Simulation summary

crystal	symmetry	case	functional	mean atomic volume [Å³ per atom]	experimental value
Ti4NiAg	P4/mmm, No. 123	biaxially strained by -1% in the (110) plane	r²SCAN	15.7	-
AuCoO2	P6_3/mmc, No. 194	uniaxially strained by -2.25% along [0001]	MS-PBEl	11.0	-
C4H4Br2	P-1, No. 2	-	HSE06+D3	15.3	-
ordered HgS0.5Se0.5	R3m, No. 160	R3m site ordering, fraction of unlike pairs = 38%	r²SCAN	27.9	-
2H-TaS2	-	biaxially strained by +0.5% in the (0001) plane	r²SCAN+D3(BJ)	19.4	unstrained TaS2 (P63/mmc): volume 19.18 Å³/atom (diffraction)
ordered CBr0.5I0.5	C2/c, No. 15	-	r²SCAN+D3(BJ)	24.8	-
ScTi3Bi2P2	P3m1, No. 156	-	DFT-LDA	18.5	-
NbCr4Al3	P4/mmm, No. 123	-	r²SCAN	14.4	-
KBiZr2O6	R3, No. 146	-	BEEF-vdW	14.9	-
C2N2S2Se	Pnma	+1.2% biaxial strain in the (001) plane	rVV10	19.3	unstrained C2N2S2Se (Pnma): volume 20.39 Å³/atom (diffraction)
C8H8ClNO6	P-1, No. 2	at 4 GPa	HSE06+D3	8.5	C8H8ClNO6 (P-1) at ambient pressure: volume 10.37 Å³/atom (223 K, diffraction)
V4C3O	R-3m, No. 166	-	MACE-MPA-0 (machine-learned potential)	9.9	-